Computed values

Formula; Space group; Case; Theory; Remark; Result; measured
Re7B3; P63mc, no. 186; neutral V_Re defect (site 1 of 3), 40 atoms/cell; DFT-r2SCAN; -; "average nearest-neighbor outward relaxation at the defect site -0.143 angstrom; maximum change in position of a host atom 0.143 angstrom"; -
YAlO3 (yttrium orthoaluminate); R32, no. 155; -; SevenNet-l3i5 (machine-learned potential); -; "elastic tensor component C44 67.39 GPa; Poisson's ratio (Hill) 0.310"; -
Li2Cu2SeTe; P4mm; -; DFT-r2SCAN; -; "length of lattice vector a 4.025 angstrom; length of lattice vector c 6.478 angstrom"; -
CsKH2F4; I422, no. 97; neutral V_Cs defect, (001)-oriented, in-plane biaxial strain of -1.5%, supercell size 32 atoms; DFT-PBEsol; -; "total magnetic moment per cell 1 μ_B; maximum atom-resolved spin moment 0.080 μ_B"; -
A15 Ti3Ir; Pm-3n; -; DFT-r2SCAN; -; electronic density of states near the Fermi level (within about 0.4 eV) 1.213 states/eV per atom; -
α-tin monoxide; P4/nmm, no. 129; -; DFT-PBE; -; electronic density of states near the Fermi level (within about 0.2 eV) 0.033 states/eV per atom; -
CuAg2TeS3I; Cm; -; DFT-PBE; -; calculated VBM–CBM gap 0.73 eV; -
RhCo4Ni2; R3m; -; DFT-PBE; -; net magnetic moment μ 1.25 Bohr magnetons per atom; -
α-platinum dioxide; P63mc, no. 186; -; HSE06@PBE; -; calculated VBM–CBM gap 2.84 eV; PtO2 (P-3m1): band gap 1.8 eV (nanostructure, quoted from Jin et al.)
KHS (potassium hydrosulfide); P21/m, no. 11; (010) face, film thickness 12.2 Å; DFT-PBE; doubtful: it includes the strain energy of another functional's geometry; specific surface energy 0.20 J/m2; -
Cs2O (cesium oxide); -; (11-20) slab, slab thickness of about 8 Å; DFT-r2SCAN; -; calculated VBM–CBM gap 0.84 eV; -
3R-YCuO2; -; -; DFT-PBEsol; -; "length of lattice vector a 3.511 angstrom; length of lattice vector c 16.91 angstrom"; a = 3.533, c = 17.136 Å (delafossite)
SrMg2Sb2; P-3m1, no. 164; -; DFT-PBE; -; "length of lattice vector a 4.751 angstrom; length of lattice vector c 7.882 angstrom"; a = 4.701, c = 7.822 Å (polycrystal, powder X-ray diffraction)
Fe2CoPd; Cmcm, no. 63; (001) face, film thickness 4.0 Å; DFT-PBEsol; -; "average nearest-neighbor distance ⟨dNN⟩ 2.383 angstrom; film thickness (nucleus to nucleus) 2.097 angstrom; shortest interatomic distance 2.332 angstrom"; -
Sr2CaMgF8; I4/mmm; -; DFT-r2SCAN; -; formation enthalpy -4.03 eV/atom; -
GeSi2N4; P21/m; (010) surface, 7.4 Å film; HSE03; -; ionisation energy 6.45 eV; -